## Sc3As2Te (C2/m)
r²SCAN results
compression modulus: 83 GPa

## Li4Mn2Ti3V3O16 (P1)
r2SCAN+U results
compression modulus: 122 GPa

## Ni5Rh4 (I4/mmm)
GGA-PBEsol results
compression modulus: 247 GPa

## Cr3AgO8 (C2/m)
r2SCAN+U results
compression modulus: 53 GPa

## Mg2GaSbN4 (Pc)
r2SCAN+rVV10 results
compression modulus: 145 GPa

## RhAgTe4 (P21/c)
r²SCAN results
compression modulus: 67 GPa

## Ni3GeS (Pmc21)
r2SCAN+rVV10 results
compression modulus: 144 GPa

## MnNi15Ge4 (P4/mmm)
r²SCAN results
compression modulus: 207 GPa

## VYO4 (I41/amd)
r2SCAN+U results
compression modulus: 139 GPa
experiment: bulk modulus 130 GPa (powder, high-pressure X-ray diffraction in nitrogen)

## RhNi3Pr2 (R-3m)
r²SCAN results
compression modulus: 124 GPa

## Ti4SiN3 (P63/mmc)
r²SCAN results
compression modulus: 232 GPa

## Nd11Rh4Cd9 (Cmmm)
r²SCAN results
compression modulus: 60 GPa

## Y6CN2 (C2/m)
r²SCAN results
compression modulus: 79 GPa

## Mn3V2Ti3 (Immm)
r²SCAN results
compression modulus: 101 GPa

## Cs2GeF6 (Fm-3m)
r²SCAN results
compression modulus: 19 GPa

## MnRhAl2 (I4/mmm)
r²SCAN results
compression modulus: 142 GPa

## Ni4Sc3As4 (Immm)
r²SCAN results
compression modulus: 139 GPa

## Al3Pt2PdPr3 (P-62m)
r²SCAN results
compression modulus: 99 GPa

## double perovskite Sc2MnNiO6
r2SCAN+U results
compression modulus: 201 GPa

## Fe2SrOS2 (Pmmn)
r²SCAN results
compression modulus: 60 GPa

## Ba2Te3 (P-1)
r²SCAN results
compression modulus: 28 GPa

## pyrite-type MgTe2 (Pa-3)
r²SCAN results
compression modulus: 41 GPa

## Zn4CsP3 (P4/mmm)
r2SCAN+rVV10 results
compression modulus: 47 GPa

## ZrTeS (P3m1)
r2SCAN+rVV10 results
compression modulus: 32 GPa

## BaTi2Nb2O6 (I4/mmm)
r²SCAN results
compression modulus: 183 GPa

## ScBaLiS3 (Cmcm)
r²SCAN results
compression modulus: 58 GPa

## NbTiO4 (Cmmm)
GGA-PBEsol results
compression modulus: 233 GPa

## Al5Pd2Ba (P4mm)
r²SCAN results
compression modulus: 79 GPa

## Bi3InTa4O16 (P2)
r²SCAN results
compression modulus: 99 GPa

## ZnNi2La2 (Immm)
r2SCAN+rVV10 results
compression modulus: 78 GPa

## HfSiSe (P4/nmm)
r²SCAN results
compression modulus: 51 GPa

## CsIOF4 (Pnma)
r2SCAN+rVV10 results
compression modulus: 17 GPa